r2SCAN meta-GGA gives delafossite CoPdO₂ (R-3m, No. 166) a density of 7.979 g/cm³, a mean distance to the nearest neighbour of 1.922 Å and a lattice constant a of 2.830 Å. When it is measured, a = 2.831, c = 17.746 Å (delafossite 3R, hexagonal setting, powder X-ray diffraction). r2SCAN meta-GGA predicts that triclinic Ga₄Se₃S₅ (P1, No. 1) has a static dielectric constant of 9.3. PET-OMAD-S (machine-learned potential) gives cubic Sc₂CuPd (Fm-3m, No. 225) a shear modulus (Hill average) of 40.41 GPa, a Young's modulus (Hill average) of 107.3 GPa, an elastic constant C11 of 139.8 GPa, an elastic constant C12 of 85.36 GPa, an elastic constant C44 of 52.68 GPa and a Poisson's ratio (Hill average) of 0.327. r2SCAN meta-GGA gives trigonal V₂CN (P3m1, No. 156) (with the lattice vectors of Ta₂CN) a density of states within about 0.2 eV of the Fermi level of 0.693 states/eV per atom, a mean Fermi velocity of 1.479 10⁵ m/s, a spin polarisation near the Fermi level of 99.88 % and a largest spin moment on one atom of 1.701 μB. r2SCAN meta-GGA gives Na3Ag3Sb2 (R-3m) (+1% uniaxial strain along [0001]) (remark: without LO-TO splitting) a highest zone-center phonon of 218 cm-1. r2SCAN+rVV10 gives trigonal manganese disulfide (MnS₂) (P-3m1, No. 164) a largest spin moment on one atom of 3.111 μB. Experiment gives MnS2 (Pa-3) an ordered moment of 5 μB (for Mn, 4.2 K). PBEsol+D3(BJ) gives orthorhombic germanium dioxide (GeO₂) (Ibam, No. 72) (at 6 GPa) (remark: without LO-TO splitting) a highest zone-center phonon of 808 cm-1. When GeO2 (rutile, P42/mnm) at ambient pressure is measured, the highest zone-centre phonon is 870 cm⁻¹ (single crystal, nonpolarized backscattering Raman). optB88-vdW predicts that TiAu4 (I4/m) has a volume of 17.3 Å³/atom. PBEsol+D3(BJ) predicts that triclinic Ga₂ZnSTe₃ (P1, No. 1) has a computed band gap of 0.98 eV. r2SCAN meta-GGA predicts that orthorhombic Sc₄SrBaS₄Se₄ (C222, No. 21) (remark: doubtful: the cell and its end members may not have kept one structure) has an energy of mixing from BaSc2S2Se2 and SrSc2S2Se2 in the Cccm structure of 1.724 meV/atom. r2SCAN meta-GGA gives hexagonal Na₂K₄PSb (P-6m2, No. 187) a volume of 33.9 Å³/atom. HSE06 hybrid DFT gives TiIrAl2 (Cmmm) a computed band gap of 0.00 eV.